Calculated properties

| compound | symmetry | case | experimental value | functional | remark | result |
|---|---|---|---|---|---|---|
| trigonal Sn2CuAu (11-20) | P-3m1 | 8.5 Å slab | - | RPBE | doubtful: it includes the strain energy of another functional's geometry | surface energy per unit area 0.67 J m-2 |
| C14 Mg2Ca | - | - | volume = 28.74 Å³/atom (293 K, diffraction) | PBEsol | - | cell volume per atom 27.6 Å³ per atom |
| tetragonal PbZnPd6 | P4/mmm | - | - | WC | - | density of electronic states g(E) within roughly 0.4 eV on either side of the Fermi level 0.821 states/eV per atom |
| monoclinic Al6Ag | C2/m | Mg substituting for Ag (Mg_{Ag}), substitution level 1/4 | - | PBE | doubtful: it includes the strain energy of another functional's geometry | energy of substitution 0.03 eV |
| tetragonal tantalum arsenide (110) | I41md | 6.1 Å slab | - | PBEsol | - | surface energy per unit area 2.15 J m-2 |
| trigonal Al3InSc2N6 | P3m1 | - | - | PBE | - | calculated E_g 1.62 eV |
| monoclinic Sn2GeSeTe2 | Cm | - | - | PET-MAD-S 1.6 (machine-learned potential) | - | formation enthalpy -0.23 eV atom⁻¹ |
| trigonal Ti2S2Se | P-3m1 | two-dimensional (2D) nanosheet, 1 ML | - | PBEsol | - | vacuum work function 4.70 eV |
| trigonal Si3Ge2Sn (11-20) | P3m1 | slab thickness 8.0 Å, H-passivated | - | PET-OMAD-S (machine-learned potential) | - | surface energy referenced to the bulk and molecular H2 0.156 J m-2 |
| trigonal CrMo3N4 | P-3m1 | neutral O at an interstitial site (O_{i}), 32 atoms per supercell, pure elements as reference | - | r²SCAN | doubtful: it includes the strain energy of another functional's geometry | energy of formation 0.68 eV |
| monoclinic Ga2InAs3 | Cm | neutral As vacancy (V_{As}) (next to 3 Ga and 1 In), 30 atoms per supercell, pure elements as reference | - | LDA | doubtful | energy of formation 2.97 eV |
| tetragonal bismuth oxytelluride | I4/mmm | neutral Te on the Bi site (Te_{Bi}), 25 atoms per supercell, pure elements as reference | - | PET-OMat-S (machine-learned potential) | - | energy of formation 1.66 eV |
| monoclinic GaAlO3 | C2/m | (001) surface, 11.1 Å film | - | PBEsol | - | electron affinity χ 4.82 eV |
| monoclinic InSc3N4 | C2/m | - | - | PBE | - | cell volume per atom 11.9 Å³ per atom |
| monoclinic Zn2Mg2Cd4Se3Te5 | Pm | - | - | GLLB-SC | - | conduction-band effective mass 0.12 m0 |
| trigonal Sn2PbSe3 | P-3m1 | - | - | PET-MAD-S 1.6 (machine-learned potential) | - | formation enthalpy -0.51 eV atom⁻¹ |
| orthorhombic AlGaScN3 (010) | Imm2 | 8.8 Å slab | - | HSEsol | - | calculated min. direct gap 3.157 eV |
| triclinic VTi3O8 | P1 | - | - | PBEsol | - | cell length a 3.714 angstrom; lattice constant b 6.324 angstrom; c 6.503 angstrom |
| FeNi3 | - | (111) surface slab, ~8 Å thick, outermost Ni replaced by Pt | - | optB88-vdW | - | total magnetic moment per atom 1.04 μ_B/atom |
| monoclinic Sb2OTe2 | C2/m | two-dimensional (2D) nanosheet, 1 ML | - | SevenNet-l3i5+D3(BJ) (machine-learned potential) | - | cleavage energy 0.47 J m-2 |
| Cd2HgS2Se | P3m1 | - | - | PET-OMat-S (machine-learned potential) | without LO-TO splitting | highest Γ-point phonon frequency 269 cm⁻¹ |
| AlCu | R-3m | - | - | PBEsol | - | density of electronic states g(E) within roughly 0.2 eV on either side of the Fermi level 0.308 states/eV per atom; ⟨v_F⟩ 9.626 10⁵ m/s |
| B1 potassium chloride | - | neutral Cl vacancy (V_{Cl}), periodic cell with 32 atoms | - | PBE | - | mean outward NN displacement Δr around the defect 0.027 angstrom; maximum host-atom displacement 0.027 angstrom |
| lithium niobite (LiNbO2) | - | neutral Nb vacancy (V_{Nb}), 32 atoms per supercell, pure elements as reference | - | MACE-MPA-0 (machine-learned potential) | - | energy of formation 1.79 eV |
| rhombohedral Zn3Mg2O5 | R3m | - | - | PBEsol | - | cell length a 3.232 angstrom; c 39.31 angstrom |
| PbWS4 | I41/a | (001) surface, 7.8 Å film | - | PBEsol | - | electron affinity χ 5.14 eV |
| C54 titanium disilicide (001) | - | 6.4 Å slab | - | r²SCAN | - | surface energy per unit area 2.03 J m-2 |
| orthorhombic PdFe3 (010) | Cmmm | 6.3 Å slab | - | PBE | - | mean NN distance 2.504 angstrom; height difference between the highest and lowest nuclei in the film 4.567 angstrom; smallest interatomic separation 2.460 angstrom |
| trigonal Al2GaInP4 | P3m1 | neutral P vacancy (V_{P}) (next to 3 Al and 1 Ga), periodic cell with 32 atoms | - | PBEsol | doubtful: the moment doesn't fit the electron count, so bands are partly filled on this k-mesh | calculated energy separation between the highest filled and lowest empty states 0.000 eV |
| monoclinic La4SeSO12 | C2 | - | - | r2SCAN+rVV10 | doubtful: it includes the strain energy of another functional's geometry | excess enthalpy over a mechanical mixture of C2/c La2SO6 and C2/c La2SeO6 2.444 meV per atom |
| orthorhombic AlGa4PN4 | Imm2 | - | - | r²SCAN | doubtful: it includes the strain energy of another functional's geometry | excess enthalpy over a mechanical mixture of Imm2 Ga4AlP5 and Imm2 Ga4AlN5 186.9 meV per atom |
| tetragonal ZnCdSe2 | P-4m2 | neutral Se vacancy (V_{Se}), +3% biaxial (001) strain, 32-atom supercell, elemental reference states | - | WC | doubtful: it includes the strain energy of another functional's geometry | energy of formation 2.93 eV |